As measured, NaAlSi (P4/nmm) has a volume of 21.03 Å³/atom (diffraction).
Q: What does PET-OMAD-S (machine-learned potential) give for NaAlSi in P4/nmm?
A: The volume is 20.5 Å³/atom.

In experiments on unstrained ZnS (β, F-43m), the band gap is 3.66 eV.
Q: What does r2SCAN give for zinc-blende ZnS in F-43m (+6.75% shear strain between [001] and [110])?
A: The calculated smallest direct gap is 2.493 eV.

In the lab, unstrained C (diamond, Fd-3m) shows a highest zone-centre phonon of 1332 cm⁻¹ (single crystal, Raman).
Q: What does PBEsol give for cubic diamond (C) (uniaxial strain ε = +1.6% along [001]) (remark: without LO-TO splitting)?
A: The highest zone-center phonon frequency is 1298 cm-1.

In the lab, unstrained BAs (F-43m) shows a volume of 13.63 Å³/atom (diffraction).
Task: estimate the PBEsol result for cubic BAs in F-43m (+2.4% biaxial strain in the (001) plane).
Answer: volume 14.1 Å³/atom

As measured, CuI (F-43m) has a formation enthalpy of -16.9 kcal/mol (from solid iodine).
Task: estimate the revTPSS result for CuI in Cmcm.
Answer: formation energy 0.11 eV/atom

Q: What does PBEsol give for ordered KBr₀.₅Cl₀.₅ in P4/mmm, No. 123?
A: The volume is 33.0 Å³/atom.

Task: estimate the PBEsol on HSE06 bands with spin–orbit coupling result for AlBAs2 in R3m (-0.8% biaxial strain in the (0001) plane).
Answer: electron mobility at 300 K (mean over directions) 392.4 cm²/(V s), electron mobility at 300 K (in the strained plane, on average) 342.1 cm²/(V s), electron mobility at 300 K (normal to the strained plane) 493.2 cm²/(V s), hole mobility at 300 K (mean over directions) 667.0 cm²/(V s), hole mobility at 300 K (in the strained plane, on average) 904.1 cm²/(V s) and hole mobility at 300 K (normal to the strained plane) 192.8 cm²/(V s)

Q: What does EAM (force field) give for CoCuAl3 in P3m1?
A: The shear modulus (Hill average) is 15.61 GPa, the Young's modulus (Hill average) is 44.26 GPa, the elastic constant C11 is 112.9 GPa, the elastic constant C12 is 97.32 GPa, the elastic constant C13 is 64.93 GPa and the elastic constant C33 is 128.4 GPa.